First-principles data

At the GLLB-SC level, antifluorite lithium sulfide (at 10 GPa) shows a calculated direct gap Eg,dir of 7.235 eV.
At the GLLB-SC level, zincblende boron arsenide (at 7.5 GPa) shows a calculated direct gap Eg,dir of 3.897 eV. Measurements on BAs (zinc blende, F-43m) at ambient pressure find a smallest direct gap of 4.12 eV (300 K, spectroscopic ellipsometry).
At the GW (G₀W₀@PBE) level, fluorite-type strontium chloride (space group Fm-3m, cubic) (-4.5% uniaxial strain along [111], other dimensions held) shows a calculated direct gap Eg,dir of 7.977 eV. Experiment gives unstrained SrCl2 (Fm-3m) a band gap of 7.5 eV (Cl K and L2).
At the r2SCAN level, tetragonal GaB₂N₂P (space group I-4m2, tetragonal) (+3.6% biaxial strain in the (001) plane, other dimensions held) shows a calculated direct gap Eg,dir of 1.266 eV.
At the RPBE level, trigonal InGaAlP₃ (space group P3m1, trigonal) shows a calculated direct gap Eg,dir of 1.283 eV.
According to HSE06@PBE, rock-salt MgS (space group Fm-3m) has a calculated direct gap Eg,dir of 4.958 eV.
According to AM05, hexagonal YSeH (space group P-6m2, hexagonal) (+2.4% uniaxial strain along [11-20]) has a calculated direct gap Eg,dir of 1.594 eV.
According to HSE06, tetragonal ordered Mg₀.₅Zn₀.₅Te (space group P-4m2, tetragonal) (-1.5% biaxial strain in the (001) plane) has a calculated direct gap Eg,dir of 2.530 eV.